Compound & Space group & Case & Functional & Calculated smallest direct gap [eV] & experimental value \\
\hline
calcite-type gallium borate & R-3c & (0001) in-plane biaxial strain of +3%, no out-of-plane cell relaxation & PBEsol & 3.361 & - \\
ordered W$_{0.25}$Mo$_{0.75}$O$_3$ & - & 2D sheet, -1% in-plane biaxial strain & GLLB-SC & 3.719 & - \\
tungsten sulfoselenide & Cm & - & HSE06@PBE & 1.754 & WSeS (alloy, P63/mmc): optical gap 1.77 eV (1 layer, micro-photoluminescence peak) \\
CdO & P42/mnm & - & r2SCAN & 0.152 & CdO (phase not stated): smallest direct gap 2.28 eV (100 K, thermoreflectance) \\
SnO & - & sheet, +1% biaxial strain in its plane & HSE06 & 3.837 & - \\
ZrSe2 & P42/nmc & - & GLLB-SC & 1.276 & ZrSe2 (P-3m1): smallest direct gap 1.61 eV \\
antifluorite lithium oxide & - & ε$_{biax}$ = -0.8% in the (111) plane & GW (G₀W₀@PBE) & 7.934 & - \\
ordered NaTa$_{0.5}$Nb$_{0.5}$O$_3$ & Pm & - & PBE0@PBE & 4.853 & - \\
ordered Ge$_{0.25}$Si$_{0.75}$O$_2$ & C2 & ε$_{biax}$ = -0.8% in the (001) plane & LAK & 5.671 & - \\
Al4Ga3As7 & R3m & R3m order with 14% unlike pairs & LDA & 0.692 & - \\
ordered La$_4$N$_2$Te$_{1.5}$Se$_{1.5}$ & Pm & - & PBE0@PBE & 2.077 & - \\
YSc6InN8 & C2/m & at 9 GPa & PBEsol & 0.235 & - \\
ordered Ga$_{0.4}$Al$_{0.6}$P$_{0.4}$As$_{0.6}$ & Imm2 & - & HSE06 & 2.129 & - \\
zincblende gallium arsenide & F-43m & - & GW (G₀W₀@PBE) & 1.354 & band gap 1.43 eV (zincblende) \\
LaLuTa2O8 & P2 & - & PBE & 4.167 & - \\
PbSeSnTe & R3m & - & HSE06@PBE & 0.393 & - \\
InO$_3$Sc & R3c & - & HSE06 & 4.424 & - \\
Al$_2$N$_3$Y & P3m1 & - & PBE & 2.666 & - \\
rocksalt sodium chloride & Fm-3m & - & GLLB-SC & 9.515 & band gap 8.97 eV \\
cubic strontium hafnate & Pm-3m & - & PBEsol & 4.009 & SrHfO3 (Pnma): band gap 6.1 eV (film, spectroscopic ellipsometry) \\
ordered Ge$_{2.5}$Si$_{0.5}$N$_4$ & R-3m & - & HSE06@PBE & 3.413 & - \\
AlH$_6$La & R-3m & ε$_{biax}$ = +1% in the (0001) plane & HSE06 & 4.129 & - \\
WZ aluminum arsenide & - & ε$_{biax}$ = +1.5% in the (0001) plane & PBEsol & 1.424 & unstrained AlAs (F-43m): smallest direct gap 3.13 eV (Gamma-Gamma) \\
AgBr & F-43m & - & HSE06@PBE & 2.414 & AgBr (phase not stated): smallest direct gap 4.44 eV (4.2 K, exciton peak plus binding energy, optical absorption) \\